Calculated properties

LiNiPtSb [No. 129] by PBEsol -> compression modulus 140 GPa
α-B2O3 by r2SCAN -> compression modulus 51 GPa; vs observed: B2O3 (Cmc21): bulk modulus = 169 GPa (powder, synchrotron X-ray diffraction in a diamond anvil cell)
Ca5Y3Cu8O16 [No. 123] by r2SCAN -> compression modulus 146 GPa
chalcopyrite AgAlSe2 [I-42d] by r2SCAN+rVV10 -> compression modulus 62 GPa